Relaxed structures from a DFT study of B on Se's site in Bi2Se3 (R-3m)

They can include metastable forms and reference structures, such as a clean host or a free molecule. Learned potentials proposed many of the starting structures, and made any amorphous part.

A periodic cell (BBi20Se29, net moment 1 μB), relaxed in DD-RSH-CAM with forces of up to 0.11 eV/Å left:
50
Lattice="-10.3616 3.5894 0 -4.1447 -4.7858 -9.76 -6.217 -5.9823 9.76" pbc="T T T"
Bi -8.231 -2.353 -7.878
Bi -12.356 -2.486 -7.746
Se -12.546 -0.063 -6.432
Se -10.317 -3.559 -6.317
Se -6.179 -3.546 -6.277
Se -14.309 -3.711 -6.13
Se -16.581 -4.751 -3.475
Se -12.41 -4.766 -3.456
Se -6.227 -1.161 -3.466
Se -8.273 -4.73 -3.448
Se -14.505 -1.162 -3.434
Se -10.414 -1.087 -3.338
Bi -18.565 -5.885 -2.017
Bi -10.313 -5.916 -1.969
Bi -14.476 -5.97 -1.921
Bi -6.217 -5.933 -1.85
Bi -4.189 -2.381 -1.933
Bi -12.391 -2.334 -1.908
Bi -8.362 -2.271 -1.932
Bi -10.638 1.594 -1.528
Se -12.455 -7.162 -0.086
Se -16.549 -7.189 0.009
Se -8.28 -7.185 -0.026
Se -14.562 -3.592 0.015
Se -10.346 -3.597 -0.005
Se -6.172 -3.558 -0.018
Se -8.298 -0.017 0.035
Se -3.401 0.013 0.016
B -1.241 0.002 -0.009
Se -12.443 -0.017 0.096
Bi -10.585 -8.818 1.542
Bi -8.33 -4.911 1.916
Bi -16.598 -4.818 1.897
Bi -12.389 -4.828 1.932
Bi -6.202 -1.284 1.944
Bi -10.319 -1.235 1.917
Bi -14.534 -1.262 1.963
Bi -1.886 -1.284 2.193
Se -10.345 -6.047 3.343
Se -8.19 -2.417 3.431
Se -14.495 -6.003 3.454
Se -6.249 -6.037 3.485
Se -4.203 -2.473 3.525
Se -12.42 -2.42 3.461
Se -6.009 -3.519 6.131
Se -10.492 -3.489 6.227
Se -8.267 -7.218 6.258
Se -14.538 -3.598 6.434
Bi -8.117 -4.726 7.546
Bi -12.46 -4.712 7.797

A periodic cell (BBi20Se29, charge -1, net moment 2 μB), relaxed in DD-RSH-CAM:
50
Lattice="-10.3616 3.5894 0 -4.1447 -4.7858 -9.76 -6.217 -5.9823 9.76" pbc="T T T"
Bi -12.614 -2.287 -8.051
Bi -8.321 -2.398 -7.828
Se -6.174 -3.611 -6.367
Se -14.491 -3.54 -6.361
Se -10.426 -3.531 -6.407
Se -12.457 -0.019 -6.387
Se -12.444 -4.795 -3.478
Se -8.309 -4.798 -3.45
Se -14.501 -1.205 -3.461
Se -6.213 -1.209 -3.47
Se -16.647 -4.851 -3.373
Se -10.371 -1.135 -3.367
Bi -14.526 -5.997 -1.949
Bi -10.386 -5.973 -1.924
Bi -6.221 -6.016 -1.922
Bi -12.416 -2.374 -1.943
Bi -8.311 -2.365 -1.936
Bi -4.171 -2.415 -1.906
Bi -18.827 -6.076 -1.746
Bi -10.348 1.415 -1.724
B -10.361 -10.765 -0.002
Se -16.557 -7.182 -0.003
Se -12.431 -7.164 -0.003
Se -8.277 -7.155 -0.008
Se -14.519 -3.587 0.002
Se -10.357 -3.589 -0.002
Se -6.198 -3.591 -0.007
Se -12.438 -0.024 0.003
Se -8.286 -0.016 -0.001
Se -4.158 0.003 -0.001
Bi -10.366 -8.6 1.718
Bi -1.889 -1.105 1.742
Bi -16.544 -4.764 1.902
Bi -12.403 -4.815 1.932
Bi -8.301 -4.807 1.94
Bi -14.495 -1.166 1.918
Bi -10.33 -1.208 1.92
Bi -6.188 -1.185 1.943
Se -10.345 -6.042 3.365
Se -12.408 -2.381 3.448
Se -4.071 -2.328 3.37
Se -14.503 -5.971 3.465
Se -6.215 -5.975 3.459
Se -8.271 -2.384 3.474
Se -8.258 -7.163 6.384
Se -14.542 -3.57 6.362
Se -10.292 -3.648 6.401
Se -6.225 -3.641 6.358
Bi -12.393 -4.783 7.823
Bi -8.097 -4.898 8.051

A periodic cell (BBi20Se29, charge -2, net moment 1 μB), relaxed in DD-RSH-CAM:
50
Lattice="-10.3616 3.5894 0 -4.1447 -4.7858 -9.76 -6.217 -5.9823 9.76" pbc="T T T"
Bi -12.645 -2.272 -8.123
Bi -8.338 -2.423 -7.797
Se -6.151 -3.624 -6.394
Se -14.509 -3.535 -6.385
Se -12.456 -0.008 -6.394
Se -10.342 -3.572 -6.337
Se -12.442 -4.809 -3.483
Se -14.5 -1.204 -3.463
Se -6.213 -1.212 -3.475
Se -16.67 -4.837 -3.365
Se -8.283 -4.802 -3.449
Se -10.371 -1.166 -3.384
Bi -14.562 -6.004 -1.987
Bi -10.38 -5.983 -1.93
Bi -6.216 -6.02 -1.91
Bi -12.41 -2.376 -1.948
Bi -8.314 -2.375 -1.942
Bi -4.153 -2.406 -1.922
Bi -18.869 -6.11 -1.667
Bi -10.345 1.424 -1.673
Se -16.551 -7.192 -0.004
Se -12.417 -7.159 -0.01
Se -8.269 -7.144 -0.003
Se -14.514 -3.592 0.001
Se -10.358 -3.59 -0.002
Se -6.203 -3.587 -0.005
Se -12.446 -0.036 -0.002
Se -8.299 -0.022 0.006
Se -4.166 0.013 0.001
Bi -10.37 -8.605 1.668
Bi -1.846 -1.071 1.662
Bi -16.563 -4.775 1.918
Bi -12.4 -4.807 1.938
Bi -8.306 -4.804 1.944
Bi -14.5 -1.159 1.906
Bi -10.336 -1.198 1.926
Bi -6.155 -1.178 1.983
Se -10.344 -6.013 3.381
Se -12.434 -2.378 3.445
Se -4.046 -2.342 3.363
Se -14.503 -5.967 3.471
Se -6.216 -5.977 3.459
Se -8.275 -2.372 3.48
Se -10.375 -3.607 6.33
Se -8.26 -7.174 6.39
Se -14.565 -3.557 6.389
Se -6.206 -3.645 6.382
Bi -12.376 -4.756 7.792
Bi -8.067 -4.91 8.121
B -16.576 -2.392 9.758

A periodic cell (BBi20Se29, charge +3), relaxed in r2SCAN+rVV10 with forces of up to 0.25 eV/Å left:
50
Lattice="-10.3616 3.5894 0 -4.1447 -4.7858 -9.76 -6.217 -5.9823 9.76" pbc="T T T"
Bi -12.493 -2.421 -8.049
Bi -8.44 -2.292 -7.973
Se -10.513 -3.516 -6.466
Se -5.836 -3.767 -6.215
Se -14.538 -3.192 -6.218
Se -12.773 -0.219 -6.197
B -14.492 -1.19 -5.606
Se -12.402 -4.799 -3.57
Se -8.323 -4.816 -3.553
Se -6.229 -1.161 -3.577
Se -16.644 -4.874 -3.488
Se -14.502 -1.217 -3.547
Se -10.329 -1.19 -3.51
Bi -14.497 -6.004 -2.05
Bi -12.284 -2.389 -2.066
Bi -18.832 -6.079 -2.019
Bi -6.344 -6.066 -2.001
Bi -10.388 -6.034 -2.042
Bi -8.243 -2.379 -2.005
Bi -4.161 -2.276 -1.988
Bi -10.387 1.43 -1.909
Se -8.235 -7.183 -0.113
Se -6.185 -3.598 -0.066
Se -12.446 0 -0.057
Se -8.322 -0.023 -0.052
Se -4.173 -0.011 -0.12
Se -16.501 -7.181 0.033
Se -12.442 -7.173 -0.016
Se -10.38 -3.529 -0.014
Se -14.553 -3.631 0.072
Bi -2.107 -1.219 1.711
Bi -10.355 -8.329 1.782
Bi -16.436 -4.632 1.815
Bi -10.365 -1.362 1.78
Bi -6.262 -1.226 1.817
Bi -12.418 -4.83 1.924
Bi -8.174 -4.806 1.855
Bi -14.43 -1.154 1.885
Se -10.297 -6.077 3.373
Se -14.526 -5.985 3.429
Se -12.39 -2.405 3.442
Se -8.295 -2.437 3.394
Se -4.062 -2.293 3.367
Se -6.157 -5.922 3.451
Se -8.288 -7.136 6.201
Se -14.572 -3.593 6.164
Se -6.22 -3.621 6.172
Se -10.328 -3.623 6.276
Bi -12.45 -4.763 7.715
Bi -8.159 -4.877 7.844

A periodic cell (BBi20Se29, charge +5), relaxed in HSE06 with forces of up to 0.11 eV/Å left:
50
Lattice="-10.3616 3.5894 0 -4.1447 -4.7858 -9.76 -6.217 -5.9823 9.76" pbc="T T T"
Bi -12.46 -2.424 -7.951
Bi -8.442 -2.257 -8.025
Se -10.545 -3.516 -6.464
Se -5.868 -3.769 -6.177
Se -14.535 -3.198 -6.179
Se -12.805 -0.198 -6.172
B -14.523 -1.194 -5.574
Se -16.705 -4.904 -3.482
Se -12.421 -4.769 -3.479
Se -8.369 -4.797 -3.514
Se -14.526 -1.226 -3.487
Se -6.211 -1.181 -3.527
Se -10.355 -1.13 -3.514
Bi -18.717 -6.008 -2.117
Bi -10.371 1.18 -2.087
Bi -10.377 -6.033 -2.033
Bi -6.403 -6.031 -1.955
Bi -12.322 -2.376 -1.986
Bi -8.194 -2.393 -1.951
Bi -4.125 -2.276 -1.981
Bi -14.459 -5.999 -1.945
Se -8.264 -7.198 -0.095
Se -6.215 -3.61 -0.099
Se -12.422 0.012 -0.051
Se -8.262 -0.004 -0.078
Se -4.146 -0.001 -0.121
Se -16.504 -7.182 0.042
Se -12.496 -7.172 -0.026
Se -14.569 -3.621 0.021
Se -10.373 -3.51 -0.024
Bi -8.164 -4.814 1.847
Bi -16.41 -4.619 1.79
Bi -10.355 -1.388 1.753
Bi -6.274 -1.206 1.776
Bi -2.142 -1.24 1.796
Bi -10.372 -8.3 1.87
Bi -12.416 -4.827 1.889
Bi -14.4 -1.167 1.874
Se -8.268 -2.432 3.338
Se -10.325 -6.077 3.37
Se -14.511 -5.956 3.366
Se -6.127 -5.913 3.403
Se -12.368 -2.408 3.39
Se -4.049 -2.3 3.352
Se -6.199 -3.583 6.149
Se -8.291 -7.168 6.185
Se -14.517 -3.629 6.167
Se -10.245 -3.637 6.259
Bi -8.306 -4.791 7.709
Bi -12.456 -4.824 7.757

A periodic cell (BBi20Se29, charge +4, atomic moments summing to 0.5 μB), relaxed in HSE06 with forces of up to 0.12 eV/Å left:
50
Lattice="-10.3616 3.5894 0 -4.1447 -4.7858 -9.76 -6.217 -5.9823 9.76" pbc="T T T"
Bi -12.489 -2.418 -8.017
Bi -8.455 -2.268 -8.015
Se -10.532 -3.512 -6.5
Se -5.856 -3.774 -6.222
Se -14.534 -3.2 -6.225
Se -12.791 -0.212 -6.209
B -14.51 -1.194 -5.603
Se -16.68 -4.893 -3.451
Se -12.41 -4.779 -3.491
Se -8.357 -4.803 -3.513
Se -14.515 -1.221 -3.513
Se -6.216 -1.172 -3.529
Se -10.349 -1.142 -3.468
Bi -18.755 -6.028 -2.059
Bi -14.477 -5.996 -1.974
Bi -10.381 -6.033 -2.022
Bi -6.382 -6.038 -1.965
Bi -12.312 -2.378 -2.002
Bi -8.207 -2.389 -1.96
Bi -4.136 -2.275 -1.975
Bi -10.375 1.258 -2.004
Se -8.249 -7.189 -0.1
Se -6.201 -3.607 -0.089
Se -12.432 0 -0.053
Se -8.291 -0.02 -0.064
Se -4.161 -0.006 -0.116
Se -16.505 -7.182 0.033
Se -12.469 -7.169 -0.025
Se -14.568 -3.625 0.036
Se -10.378 -3.514 -0.02
Bi -2.104 -1.221 1.732
Bi -10.367 -8.333 1.806
Bi -8.172 -4.814 1.848
Bi -16.412 -4.618 1.791
Bi -10.356 -1.387 1.763
Bi -6.264 -1.214 1.792
Bi -12.413 -4.833 1.897
Bi -14.41 -1.158 1.871
Se -10.314 -6.085 3.339
Se -8.278 -2.439 3.348
Se -4.044 -2.294 3.317
Se -14.518 -5.966 3.372
Se -6.14 -5.916 3.406
Se -12.382 -2.41 3.394
Se -8.282 -7.147 6.221
Se -14.543 -3.609 6.197
Se -6.213 -3.605 6.19
Se -10.28 -3.63 6.306
Bi -12.454 -4.798 7.753
Bi -8.26 -4.815 7.779

A periodic cell (BBi20Se29, charge +3), relaxed in HSE06:
50
Lattice="-10.3616 3.5894 0 -4.1447 -4.7858 -9.76 -6.217 -5.9823 9.76" pbc="T T T"
Bi -12.493 -2.429 -8.059
Bi -8.462 -2.277 -7.999
Se -10.511 -3.516 -6.502
Se -14.534 -3.191 -6.255
Se -5.83 -3.777 -6.248
Se -12.78 -0.229 -6.233
B -14.492 -1.193 -5.626
Se -12.395 -4.801 -3.518
Se -8.331 -4.823 -3.515
Se -14.497 -1.215 -3.549
Se -10.334 -1.172 -3.456
Se -6.226 -1.158 -3.533
Se -16.647 -4.884 -3.439
Bi -12.287 -2.382 -2.054
Bi -18.822 -6.062 -2
Bi -6.352 -6.064 -1.992
Bi -14.495 -6.003 -2.021
Bi -10.384 -6.041 -2.014
Bi -8.242 -2.379 -1.986
Bi -4.146 -2.264 -1.98
Bi -10.385 1.408 -1.897
Se -8.222 -7.176 -0.107
Se -6.186 -3.596 -0.08
Se -12.444 -0.002 -0.06
Se -8.326 -0.032 -0.055
Se -4.177 -0.017 -0.12
Se -16.502 -7.176 0.031
Se -12.447 -7.172 -0.016
Se -10.386 -3.519 -0.018
Se -14.557 -3.629 0.063
Bi -2.099 -1.223 1.697
Bi -10.357 -8.337 1.768
Bi -8.176 -4.81 1.84
Bi -16.413 -4.62 1.798
Bi -10.365 -1.381 1.763
Bi -6.265 -1.222 1.796
Bi -12.414 -4.839 1.904
Bi -14.418 -1.15 1.864
Se -10.299 -6.082 3.333
Se -4.067 -2.297 3.317
Se -14.516 -5.979 3.39
Se -6.151 -5.914 3.407
Se -12.394 -2.415 3.406
Se -8.294 -2.445 3.354
Se -8.275 -7.122 6.24
Se -14.576 -3.583 6.219
Se -6.226 -3.625 6.226
Se -10.337 -3.622 6.33
Bi -12.456 -4.769 7.743
Bi -8.189 -4.864 7.854

A periodic cell (BBi20Se29, charge +2, atomic moments summing to 0.5 μB), relaxed in HSE06 with forces of up to 0.10 eV/Å left:
50
Lattice="-10.3616 3.5894 0 -4.1447 -4.7858 -9.76 -6.217 -5.9823 9.76" pbc="T T T"
Bi -12.449 -2.418 -7.963
Bi -8.314 -2.443 -7.948
Se -10.48 -3.6 -6.507
Se -14.519 -3.635 -6.396
Se -6.616 -3.805 -6.24
Se -12.124 -0.252 -6.247
Se -8.332 -4.883 -3.515
Se -12.475 -4.826 -3.509
Se -14.608 -1.306 -3.49
Se -6.204 -1.231 -3.493
Se -16.593 -4.967 -3.408
Se -10.362 -1.195 -3.443
Bi -10.389 -6.018 -2.072
Bi -14.521 -5.996 -1.952
Bi -6.228 -6.01 -2.014
Bi -8.299 -2.423 -1.966
Bi -10.337 1.204 -2.034
Bi -12.437 -2.449 -1.915
Bi -4.181 -2.433 -1.935
Se -16.638 -7.212 -0.086
Se -14.525 -3.601 -0.075
Se -10.371 -3.646 -0.133
Se -6.206 -3.639 -0.12
Se -8.276 -0.075 -0.105
Se -12.427 -0.047 -0.078
Se -4.134 -0.048 -0.126
Se -8.692 -7.455 0.181
Se -12.089 -7.442 0.196
B -10.383 -7.791 1.088
Bi -6.224 -1.24 1.731
Bi -12.425 -4.737 1.847
Bi -14.511 -1.259 1.789
Bi -10.366 -1.213 1.807
Bi -16.566 -4.86 1.871
Bi -8.281 -4.765 1.891
Bi -2.102 -1.253 1.863
Se -14.475 -6.015 3.341
Se -12.449 -2.397 3.348
Se -8.244 -2.399 3.333
Se -4.078 -2.411 3.301
Bi -10.393 -8.338 3.416
Se -6.227 -6.001 3.366
Se -10.359 -5.511 3.559
Se -14.497 -3.694 6.145
Se -6.211 -3.672 6.135
Se -8.286 -7.273 6.188
Se -10.216 -3.662 6.397
Bi -8.114 -4.956 7.704
Bi -14.664 -1.433 7.708
Bi -12.391 -4.83 7.804

A periodic cell (BBi20Se29, charge +1), relaxed in HSE06:
50
Lattice="-10.3616 3.5894 0 -4.1447 -4.7858 -9.76 -6.217 -5.9823 9.76" pbc="T T T"
Bi -12.426 -2.433 -7.966
Bi -8.32 -2.443 -7.957
Se -10.454 -3.599 -6.499
Se -14.521 -3.641 -6.406
Se -6.611 -3.796 -6.249
Se -12.127 -0.25 -6.245
Se -8.308 -4.907 -3.521
Se -12.447 -4.828 -3.521
Se -14.574 -1.29 -3.498
Se -6.201 -1.22 -3.494
Se -16.535 -4.899 -3.436
Se -10.363 -1.269 -3.448
Bi -6.19 -6.074 -2.061
Bi -10.38 -6.02 -2.076
Bi -14.55 -5.989 -2.004
Bi -8.311 -2.428 -1.988
Bi -10.336 1.297 -2.019
Bi -12.398 -2.45 -1.948
Bi -4.192 -2.436 -1.927
Se -16.66 -7.204 -0.079
Se -10.364 -3.657 -0.135
Se -6.185 -3.617 -0.095
Se -8.303 -0.08 -0.093
Se -12.431 -0.044 -0.07
Se -4.136 -0.04 -0.121
Se -14.528 -3.591 -0.036
Se -8.687 -7.462 0.18
Se -12.071 -7.442 0.191
B -10.376 -7.795 1.093
Bi -6.216 -1.247 1.713
Bi -12.429 -4.726 1.846
Bi -14.515 -1.26 1.772
Bi -10.362 -1.203 1.796
Bi -16.565 -4.855 1.863
Bi -8.274 -4.76 1.885
Bi -2.119 -1.265 1.863
Se -14.475 -6.011 3.339
Se -12.456 -2.401 3.346
Se -8.238 -2.401 3.33
Se -4.092 -2.405 3.312
Bi -10.385 -8.335 3.42
Se -6.234 -5.999 3.366
Se -10.345 -5.507 3.558
Se -14.531 -3.678 6.147
Se -8.283 -7.266 6.191
Se -6.233 -3.694 6.152
Se -10.295 -3.618 6.403
Bi -8.014 -5.022 7.767
Bi -12.384 -4.783 7.778
Bi -14.857 -1.517 7.819

A periodic cell (BBi20Se29, atomic moments summing to 0.6 μB), relaxed in HSE06 with forces of up to 0.10 eV/Å left:
50
Lattice="-10.3616 3.5894 0 -4.1447 -4.7858 -9.76 -6.217 -5.9823 9.76" pbc="T T T"
Bi -8.237 -2.349 -7.892
Bi -12.345 -2.484 -7.763
Se -12.555 -0.069 -6.455
Se -10.316 -3.571 -6.334
Se -6.183 -3.546 -6.278
Se -14.295 -3.715 -6.156
Se -16.577 -4.747 -3.459
Se -12.41 -4.771 -3.435
Se -8.277 -4.735 -3.436
Se -14.504 -1.158 -3.415
Se -6.231 -1.157 -3.446
Se -10.413 -1.101 -3.333
Bi -18.553 -5.88 -2.002
Bi -10.308 -5.91 -1.958
Bi -14.475 -5.977 -1.909
Bi -4.197 -2.386 -1.922
Bi -12.385 -2.337 -1.901
Bi -8.365 -2.277 -1.919
Bi -6.226 -5.929 -1.836
Bi -10.648 1.604 -1.517
Se -12.456 -7.168 -0.084
Se -16.537 -7.185 0.01
Se -8.277 -7.178 -0.02
Se -14.573 -3.591 0.017
Se -10.349 -3.596 -0.008
Se -6.161 -3.561 -0.018
Se -8.303 -0.028 0.034
Se -3.399 0.009 0.017
B -1.246 0 -0.009
Se -12.439 -0.009 0.095
Bi -10.596 -8.839 1.536
Bi -8.334 -4.906 1.905
Bi -16.603 -4.82 1.882
Bi -12.377 -4.82 1.921
Bi -6.203 -1.293 1.928
Bi -10.32 -1.235 1.904
Bi -14.535 -1.26 1.955
Bi -1.892 -1.28 2.191
Se -10.344 -6.034 3.34
Se -14.489 -6.001 3.431
Se -12.423 -2.418 3.438
Se -8.189 -2.407 3.414
Se -6.25 -6.039 3.462
Se -4.205 -2.474 3.504
Se -10.493 -3.489 6.247
Se -6 -3.515 6.161
Se -8.268 -7.219 6.267
Se -14.535 -3.587 6.452
Bi -8.119 -4.733 7.553
Bi -12.462 -4.702 7.809

A periodic cell (BBi20Se29, charge -1, atomic moments summing to 1.1 μB), relaxed in HSE06:
50
Lattice="-10.3616 3.5894 0 -4.1447 -4.7858 -9.76 -6.217 -5.9823 9.76" pbc="T T T"
Bi -12.609 -2.283 -8.052
Bi -8.328 -2.402 -7.847
Se -6.173 -3.614 -6.382
Se -14.491 -3.541 -6.378
Se -10.424 -3.535 -6.414
Se -12.456 -0.023 -6.394
Se -12.443 -4.793 -3.454
Se -16.651 -4.85 -3.364
Se -8.308 -4.796 -3.438
Se -14.503 -1.205 -3.442
Se -6.212 -1.205 -3.447
Se -10.369 -1.13 -3.356
Bi -14.532 -5.999 -1.935
Bi -10.381 -5.969 -1.91
Bi -6.226 -6.02 -1.91
Bi -12.412 -2.37 -1.93
Bi -8.316 -2.367 -1.925
Bi -4.169 -2.418 -1.89
Bi -18.822 -6.075 -1.74
Bi -10.355 1.419 -1.72
Se -16.557 -7.181 0
Se -12.427 -7.164 -0.002
Se -8.277 -7.155 -0.007
Se -14.524 -3.586 0.004
Se -10.358 -3.59 -0.003
Se -6.193 -3.592 -0.008
Se -12.441 -0.026 0.004
Se -8.29 -0.016 -0.002
Se -4.16 0.002 -0.004
Bi -10.361 -8.606 1.714
Bi -1.892 -1.106 1.736
Bi -16.547 -4.762 1.886
Bi -12.398 -4.814 1.92
Bi -8.305 -4.81 1.928
Bi -14.49 -1.161 1.906
Bi -10.333 -1.212 1.907
Bi -6.184 -1.184 1.929
Se -14.502 -5.974 3.442
Se -10.346 -6.046 3.354
Se -6.214 -5.976 3.438
Se -12.409 -2.383 3.433
Se -4.067 -2.329 3.361
Se -8.271 -2.386 3.451
Se -8.259 -7.158 6.391
Se -14.544 -3.568 6.378
Se -10.293 -3.642 6.409
Se -6.224 -3.64 6.375
Bi -12.386 -4.777 7.84
Bi -8.101 -4.901 8.052
B -6.216 -5.979 9.758

A periodic cell (BBi20Se29, charge -2, atomic moments summing to 0.6 μB), relaxed in HSE06:
50
Lattice="-10.3616 3.5894 0 -4.1447 -4.7858 -9.76 -6.217 -5.9823 9.76" pbc="T T T"
Bi -12.656 -2.275 -8.138
Bi -8.339 -2.426 -7.814
Se -10.334 -3.575 -6.354
Se -6.152 -3.629 -6.399
Se -14.512 -3.534 -6.397
Se -12.456 -0.013 -6.413
Se -12.446 -4.812 -3.465
Se -6.213 -1.208 -3.458
Se -8.289 -4.799 -3.428
Se -14.496 -1.206 -3.446
Se -10.373 -1.179 -3.377
Se -16.668 -4.839 -3.346
Bi -14.559 -6.009 -1.97
Bi -10.386 -5.983 -1.914
Bi -6.216 -6.018 -1.893
Bi -12.405 -2.379 -1.938
Bi -8.319 -2.371 -1.931
Bi -4.155 -2.409 -1.911
Bi -18.865 -6.109 -1.671
Bi -10.336 1.425 -1.665
Se -16.555 -7.192 0
Se -12.413 -7.16 -0.009
Se -8.272 -7.144 -0.002
Se -14.518 -3.59 0.002
Se -10.357 -3.591 -0.002
Se -6.198 -3.589 -0.005
Se -12.446 -0.036 -0.002
Se -8.303 -0.021 0.006
Se -4.161 0.011 -0.004
Bi -10.379 -8.606 1.661
Bi -1.849 -1.072 1.668
Bi -16.56 -4.77 1.906
Bi -12.397 -4.809 1.927
Bi -8.311 -4.802 1.935
Bi -14.5 -1.163 1.89
Bi -10.329 -1.198 1.909
Bi -6.156 -1.172 1.965
Se -4.049 -2.341 3.343
Se -10.345 -5.999 3.375
Se -6.221 -5.976 3.443
Se -12.427 -2.38 3.424
Se -14.502 -5.972 3.452
Se -8.27 -2.369 3.461
Se -10.383 -3.602 6.345
Se -8.259 -7.168 6.41
Se -14.563 -3.551 6.396
Se -6.202 -3.648 6.393
Bi -12.374 -4.753 7.808
Bi -8.057 -4.907 8.136
B -6.215 -5.981 9.758

A periodic cell (BBi20Se29, charge -3), relaxed in HSE06 with forces of up to 0.11 eV/Å left:
50
Lattice="-10.3616 3.5894 0 -4.1447 -4.7858 -9.76 -6.217 -5.9823 9.76" pbc="T T T"
Bi -12.651 -2.259 -8.158
Bi -8.319 -2.445 -7.792
Se -10.331 -3.577 -6.357
Se -6.159 -3.618 -6.409
Se -14.49 -3.533 -6.422
Se -12.439 -0.016 -6.425
Se -12.43 -4.812 -3.472
Se -6.221 -1.206 -3.463
Se -16.588 -4.784 -3.408
Se -8.28 -4.812 -3.43
Se -14.478 -1.19 -3.448
Se -10.364 -1.204 -3.387
Bi -14.571 -5.986 -1.994
Bi -12.391 -2.382 -1.951
Bi -10.384 -5.994 -1.929
Bi -6.192 -6.041 -1.925
Bi -8.322 -2.377 -1.935
Bi -4.168 -2.399 -1.906
Bi -18.907 -6.129 -1.587
Bi -10.355 1.459 -1.621
Se -16.55 -7.186 -0.01
Se -12.407 -7.159 -0.002
Se -8.261 -7.148 -0.005
Se -14.518 -3.595 -0.006
Se -10.359 -3.589 -0.002
Se -6.197 -3.582 0.002
Se -12.456 -0.031 0
Se -8.31 -0.022 -0.002
Se -4.167 0.007 0.007
Bi -10.359 -8.644 1.617
Bi -1.806 -1.051 1.583
Bi -16.546 -4.781 1.899
Bi -12.392 -4.804 1.929
Bi -8.326 -4.8 1.945
Bi -10.333 -1.187 1.926
Bi -14.523 -1.139 1.922
Bi -6.145 -1.196 1.989
Se -10.353 -5.973 3.384
Se -6.238 -5.991 3.443
Se -12.436 -2.369 3.427
Se -4.13 -2.395 3.405
Se -14.494 -5.972 3.457
Se -8.287 -2.372 3.466
Se -10.389 -3.601 6.349
Se -8.273 -7.165 6.424
Se -14.561 -3.561 6.408
Se -6.227 -3.647 6.42
Bi -12.395 -4.734 7.787
Bi -8.059 -4.926 8.161
B -6.215 -5.981 9.758

A periodic cell (BBi20Se29, charge -1), relaxed in HSE06:
50
Lattice="-10.3616 3.5894 0 -4.1447 -4.7858 -9.76 -6.217 -5.9823 9.76" pbc="T T T"
Bi -12.344 -2.443 -7.819
Bi -8.22 -2.442 -7.737
Se -6.064 -3.654 -6.461
Se -12.506 -0.034 -6.53
Se -14.474 -3.588 -6.312
Se -10.43 -3.597 -6.287
Se -16.373 -4.618 -3.582
Se -14.442 -1.137 -3.482
Se -12.336 -4.839 -3.447
Se -8.331 -4.839 -3.437
Se -10.36 -1.159 -3.385
Se -6.222 -1.235 -3.449
Bi -14.497 -5.93 -2.066
Bi -6.125 -5.986 -1.997
Bi -4.194 -2.457 -1.858
Bi -12.341 -2.323 -1.941
Bi -8.373 -2.349 -1.944
Bi -10.327 -5.926 -1.825
Bi -18.364 -6.11 -1.68
Bi -10.413 1.987 -1.672
Se -12.524 -7.16 0.025
Se -8.159 -7.169 -0.02
Se -14.534 -3.582 0.004
Se -10.367 -3.601 0.006
Se -6.209 -3.578 0.025
Se -12.449 -0.063 0.01
Se -8.294 -0.098 0.029
Se -16.441 -7.264 0.071
Se -4.252 -0.065 0.117
Bi -10.338 -8.621 1.21
Bi -14.503 -1.25 1.808
Bi -16.512 -4.816 1.941
Bi -6.349 -1.279 1.892
Bi -10.386 -1.208 1.925
Bi -8.335 -4.861 2.013
Bi -12.377 -4.816 1.992
Bi -2.152 -1.289 2.002
Se -10.358 -6.018 3.399
Se -12.451 -2.375 3.437
Se -14.445 -6.01 3.517
Se -6.227 -6.023 3.46
Se -8.337 -2.426 3.501
Se -4.116 -2.414 3.466
Se -10.635 -3.504 6.239
Se -14.54 -3.588 6.345
Se -8.354 -7.137 6.369
Se -6.223 -3.934 6.943
Bi -12.501 -4.827 7.815
Bi -8.613 -4.881 8.068
B -6.215 -5.171 8.756

A periodic cell (BBi20Se29, charge +5), relaxed in DD-RSH-CAM with forces of up to 0.10 eV/Å left:
50
Lattice="-10.3616 3.5894 0 -4.1447 -4.7858 -9.76 -6.217 -5.9823 9.76" pbc="T T T"
Bi -12.458 -2.423 -7.951
Bi -8.44 -2.257 -8.026
Se -10.543 -3.515 -6.466
Se -5.864 -3.769 -6.176
Se -14.535 -3.193 -6.177
Se -12.808 -0.199 -6.169
B -14.523 -1.192 -5.572
Se -16.706 -4.905 -3.483
Se -12.421 -4.768 -3.476
Se -8.369 -4.798 -3.513
Se -14.526 -1.225 -3.487
Se -6.212 -1.18 -3.526
Se -10.356 -1.129 -3.513
Bi -18.72 -6.007 -2.121
Bi -10.371 1.181 -2.088
Bi -10.376 -6.034 -2.036
Bi -6.401 -6.031 -1.954
Bi -12.322 -2.374 -1.984
Bi -8.196 -2.391 -1.952
Bi -4.127 -2.276 -1.981
Bi -14.461 -5.999 -1.944
Se -8.262 -7.2 -0.096
Se -6.216 -3.61 -0.099
Se -8.263 -0.003 -0.077
Se -4.146 -0.001 -0.121
Se -16.505 -7.181 0.043
Se -12.497 -7.172 -0.026
Se -14.569 -3.624 0.023
Se -10.373 -3.511 -0.025
Se -12.421 0.012 -0.048
Bi -8.163 -4.816 1.847
Bi -16.411 -4.622 1.79
Bi -10.354 -1.386 1.754
Bi -6.273 -1.207 1.776
Bi -2.141 -1.239 1.796
Bi -10.372 -8.299 1.871
Bi -12.415 -4.828 1.89
Bi -14.401 -1.169 1.875
Se -8.268 -2.435 3.337
Se -10.323 -6.079 3.371
Se -14.51 -5.957 3.365
Se -6.126 -5.914 3.404
Se -12.365 -2.408 3.39
Se -4.048 -2.3 3.351
Se -6.203 -3.585 6.143
Se -8.293 -7.168 6.185
Se -14.518 -3.63 6.166
Se -10.245 -3.637 6.259
Bi -8.306 -4.791 7.708
Bi -12.455 -4.824 7.757
